Benchmark for CeRu2Al10 (Cmcm)

Volume. Calculations give 16.29 Å³/atom with r²SCAN. Measurements give 16.59 Å³/atom (293 K, diffraction).